Calculated properties

hexagonal HfB2 by PBEsol => a 3.128 angstrom, c lattice constant 3.455 angstrom, mass density 11.35 g/cm3, ⟨d_NN⟩ 2.037 angstrom, min. B–1NN distance 1.806 angstrom, longest B–X distance (X = first-shell neighbor) 1.806 angstrom [measured: a = 3.139, c = 3.473 Å (AlB2 type), density 11.2 g/cm³ (hexagonal, theoretical density)]
GaP by PBEsol => a 5.436 angstrom, mass density 4.164 g/cm3, ⟨d_NN⟩ 2.354 angstrom, average distance from P to its 4 nearest neighbors 2.354 angstrom [measured: a = 5.451 Å (powder X-ray diffraction), density 4.13 g/cm³ (theoretical density)]
beta-H2CdO2 by PBE+D3(BJ) => a 3.541 angstrom, c lattice constant 4.575 angstrom, mass density 4.894 g/cm3, ⟨d_NN⟩ 1.240 angstrom [measured: a = 3.487, c = 4.679 Å (hexagonal), density 4.79 g/cm³ (hexagonal)]
α′-Ag3In, under 5 GPa pressure by PBEsol => a 4.080 angstrom, mass density 10.72 g/cm3, ⟨d_NN⟩ 2.885 angstrom, min. Ag–1NN distance 2.885 angstrom, longest Ag–X distance (X = first-shell neighbor) 2.885 angstrom, relative change in volume ΔV/V_0 -4.277 % [measured: Ag3In (Pm-3m) at ambient pressure: a = 4.144 Å (diffraction)]
TiSiC2 (R3m), -1% uniaxial strain along [1-100] by PBEsol => a 3.147 angstrom, c lattice constant 16.02 angstrom, mass density 3.603 g/cm3, ⟨d_NN⟩ 1.922 angstrom, min. Si–1NN distance 1.900 angstrom, longest Si–X distance (X = first-shell neighbor) 1.915 angstrom
InGaN2 (R3m) by PBEsol => a 3.350 angstrom, c lattice constant 16.55 angstrom, mass density 6.583 g/cm3, ⟨d_NN⟩ 1.992 angstrom, min. In–1NN distance 2.106 angstrom, longest In–X distance (X = first-shell neighbor) 2.167 angstrom
rock-salt NbC (Fm-3m), at 4 GPa by PBEsol => a 4.430 angstrom, mass density 8.015 g/cm3, ⟨d_NN⟩ 2.215 angstrom, min. C–1NN distance 2.215 angstrom, longest C–X distance (X = first-shell neighbor) 2.215 angstrom, relative change in volume ΔV/V_0 -1.206 % [measured: NbC (Fm-3m) at ambient pressure: density 7.8 g/cm³ (298 K); NbC (face-centred cubic, Fm-3m) at ambient pressure: a = 4.469 Å]
In2AlPAs2 (I-4m2) by r²SCAN => a 4.164 angstrom, c lattice constant 17.69 angstrom, mass density 4.737 g/cm3, ⟨d_NN⟩ 2.516 angstrom
epsilon-ZrH2, under 5 GPa pressure by PBEsol => a 3.491 angstrom, c lattice constant 4.250 angstrom, mass density 5.979 g/cm3, ⟨d_NN⟩ 2.043 angstrom, min. Zr–1NN distance 2.043 angstrom, longest Zr–X distance (X = first-shell neighbor) 2.043 angstrom [measured: ZrH2 (body-centred tetragonal, I4/mmm) at ambient pressure: a = 3.527, c = 4.476 Å (X-ray diffraction); ZrH2 (fct, I4/mmm) at ambient pressure: density 5.61 g/cm³]
In2GaP2As (I-4m2) by PBEsol => a 4.090 angstrom, c lattice constant 17.51 angstrom, mass density 4.948 g/cm3, ⟨d_NN⟩ 2.483 angstrom
antifluorite Rb2S by r²SCAN => a 7.773 angstrom, mass density 2.870 g/cm3, ⟨d_NN⟩ 3.366 angstrom, min. S–1NN distance 3.366 angstrom, longest S–X distance (X = first-shell neighbor) 3.366 angstrom [measured: a = 7.65 Å (antifluorite), density 2.912 g/cm³ (C1)]
delafossite AgInO2 (R-3m), +1.5% biaxial strain in the (0001) plane by PBEsol => a 3.324 angstrom, c lattice constant 18.67 angstrom, mass density 7.101 g/cm3, ⟨d_NN⟩ 2.095 angstrom, min. O–1NN distance 2.064 angstrom, longest O–X distance (X = first-shell neighbor) 2.187 angstrom [measured: unstrained AgInO2 (3-layer polytype, R-3m): a = 3.277, c = 18.887 Å (powder XRD)]
B1 KBr by PBEsol => a 6.555 angstrom, mass density 2.806 g/cm3, ⟨d_NN⟩ 3.277 angstrom, average distance from K to its 6 nearest neighbors 3.277 angstrom [measured: a = 6.57 Å (cubic), density 2.75 g/cm³ (rocksalt)]
TiSi2C3 (P3m1), +0.75% (0001) biaxial strain by PBEsol => a 3.167 angstrom, c lattice constant 7.836 angstrom, mass density 3.417 g/cm3, ⟨d_NN⟩ 1.918 angstrom, min. Ti–1NN distance 1.989 angstrom, longest Ti–X distance (X = first-shell neighbor) 2.068 angstrom
beta-ZrNCl by PBE+D3(BJ) => a 3.602 angstrom, c lattice constant 27.53 angstrom, mass density 4.533 g/cm3, ⟨d_NN⟩ 2.335 angstrom, min. Cl–1NN distance 2.749 angstrom, longest Cl–X distance (X = first-shell neighbor) 3.064 angstrom [measured: a = 3.605, c = 27.672 Å (single crystal, single-crystal X-ray diffraction)]
dolomite CaMgC2O6 (R-3), -3% biaxial strain in the (0001) plane by PBEsol => a 4.674 angstrom, c lattice constant 16.41 angstrom, mass density 2.958 g/cm3, ⟨d_NN⟩ 1.470 angstrom, min. Mg–1NN distance 2.052 angstrom, longest Mg–X distance (X = first-shell neighbor) 2.052 angstrom [measured: unstrained CaMgC2O6 (dolomite, R-3): a = 4.813, c = 16.022 Å, density 2.8 g/cm³ (average for mineral)]
NaInO2 (R-3m), uniaxial strain ε = +0.5% along [0001] by PBEsol => a 3.243 angstrom, c lattice constant 16.47 angstrom, mass density 5.639 g/cm3, ⟨d_NN⟩ 2.269 angstrom, min. In–1NN distance 2.211 angstrom, longest In–X distance (X = first-shell neighbor) 2.211 angstrom [measured: unstrained NaInO2 (CsCl2I type, R-3m): a = 3.235, c = 16.35 Å]
BN (P-6m2), under 1.5 GPa pressure by rev-vdW-DF2 => a 2.509 angstrom, c lattice constant 6.295 angstrom, mass density 2.402 g/cm3, ⟨d_NN⟩ 1.449 angstrom, min. N–1NN distance 1.449 angstrom, longest N–X distance (X = first-shell neighbor) 1.449 angstrom [measured: BN (cubic, F-43m) at ambient pressure: density 3.5 g/cm³ (approximate); BN (α-BN, graphite type, P-6m2) at ambient pressure: a = 2.504, c = 6.674 Å]
antiperovskite MgCNi3 by PBEsol => a 3.772 angstrom, mass density 6.571 g/cm3, ⟨d_NN⟩ 2.042 angstrom, min. C–1NN distance 1.886 angstrom, longest C–X distance (X = first-shell neighbor) 1.886 angstrom [measured: a = 3.812 Å (powder)]
KMgSb (P4/nmm) by PBEsol => a 4.781 angstrom, c lattice constant 8.219 angstrom, mass density 3.274 g/cm3, ⟨d_NN⟩ 3.141 angstrom, average distance from K to its 13 nearest neighbors 3.824 angstrom [measured: a = 4.812, c = 8.202 Å]
c-BP by PBEsol => a 4.523 angstrom, mass density 3.000 g/cm3, ⟨d_NN⟩ 1.958 angstrom, min. P–1NN distance 1.958 angstrom, longest P–X distance (X = first-shell neighbor) 1.958 angstrom [measured: a = 4.538 Å (zinc blende, single crystal, 100 K, single-crystal XRD), density 2.97 g/cm³ (cubic)]
ScGa2AlN4 (Cmmm) by r²SCAN => a 6.030 angstrom, b-axis length 8.473 angstrom, c lattice constant 3.021 angstrom, mass density 5.754 g/cm3, ⟨d_NN⟩ 2.082 angstrom
AlB2-type ScB2 by r²SCAN => a 3.147 angstrom, c lattice constant 3.533 angstrom, mass density 3.649 g/cm3, ⟨d_NN⟩ 2.056 angstrom [measured: a = 3.146, c = 3.518 Å (hexagonal), density 3.67 g/cm³ (AlB2 type, 298 K)]
hexagonal TaB2, -1% (11-20) biaxial strain by PBEsol => a 3.069 angstrom, c lattice constant 3.248 angstrom, mass density 12.60 g/cm3, ⟨d_NN⟩ 1.975 angstrom, min. Ta–1NN distance 2.399 angstrom, longest Ta–X distance (X = first-shell neighbor) 2.414 angstrom [measured: unstrained TaB2 (C32, P6/mmm): a = 3.09, c = 3.24 Å; unstrained TaB2 (hexagonal, P6/mmm): density 12620 kg/m³]
PbTiO3 (P4mm), +1.5% (001) biaxial strain by PBEsol => a 3.929 angstrom, c lattice constant 4.042 angstrom, mass density 8.063 g/cm3, ⟨d_NN⟩ 2.014 angstrom, min. Ti–1NN distance 1.784 angstrom, longest Ti–X distance (X = first-shell neighbor) 1.983 angstrom [measured: unstrained PbTiO3 (macedonite, tetragonal, P4mm): density 7.82 g/cm³ (natural mineral); unstrained PbTiO3 (tetragonal perovskite, P4mm): a = 3.896, c = 4.144 Å (298 K)]
AlNbC2 (R-3m) by PBEsol => a 3.104 angstrom, c lattice constant 14.86 angstrom, mass density 5.779 g/cm3, ⟨d_NN⟩ 2.172 angstrom
SnSiO4 (I-4), -2.4% uniaxial strain along [001] by r²SCAN => a 5.299 angstrom, c lattice constant 7.593 angstrom, mass density 3.284 g/cm3, ⟨d_NN⟩ 1.677 angstrom, min. Si–1NN distance 1.625 angstrom, longest Si–X distance (X = first-shell neighbor) 1.625 angstrom
Be (P6_3/mmc) by PBEsol => a 2.255 angstrom, c lattice constant 3.568 angstrom, mass density 1.905 g/cm3, ⟨d_NN⟩ 2.208 angstrom, average distance from Be to its 12 nearest neighbors 2.232 angstrom [measured: a = 2.286, c = 3.585 Å (A3 (hexagonal close-packed), 298 K), density 1.85 g/cm³ (α)]
SrHgO2 (R-3m), +0.75% (0001) biaxial strain by r²SCAN => a 3.869 angstrom, c lattice constant 19.10 angstrom, mass density 6.441 g/cm3, ⟨d_NN⟩ 2.122 angstrom, min. Sr–1NN distance 2.536 angstrom, longest Sr–X distance (X = first-shell neighbor) 2.536 angstrom
hexagonal NbB2 by PBEsol => a 3.094 angstrom, c lattice constant 3.290 angstrom, mass density 6.971 g/cm3, ⟨d_NN⟩ 2.000 angstrom, average distance from Nb to its 12 nearest neighbors 2.428 angstrom [measured: a = 3.102, c = 3.285 Å (hexagonal), density 7 g/cm³ (ε, hexagonal, theoretical density)]
α-NaCoO2, under 2.5 GPa pressure by PBEsol => a 2.878 angstrom, c lattice constant 15.26 angstrom, mass density 5.182 g/cm3, ⟨d_NN⟩ 2.013 angstrom, min. Co–1NN distance 1.919 angstrom, longest Co–X distance (X = first-shell neighbor) 1.919 angstrom [measured: NaCoO2 (O3 three-layer trigonal, R-3m) at ambient pressure: a = 2.889, c = 15.609 Å (single crystal, hexagonal setting, single-crystal diffraction)]
InAl2PAs2 (I-4m2), -0.75% (001) biaxial strain by PBEsol => a 4.031 angstrom, c lattice constant 17.34 angstrom, mass density 4.122 g/cm3, ⟨d_NN⟩ 2.451 angstrom, min. Al–1NN distance 2.405 angstrom, longest Al–X distance (X = first-shell neighbor) 2.448 angstrom